{"compound": "4H-SiC", "space_group": "P63mc", "experiment": "band gap = 3.2 eV (4H, scanning tunnelling spectroscopy)", "method": "GW (G0W0 from r2SCAN)", "computed energy band gap [eV]": 3.5}
{"compound": "CsPaAsP", "space_group": "R-3m", "method": "r2SCAN", "computed energy band gap [eV]": 1.3}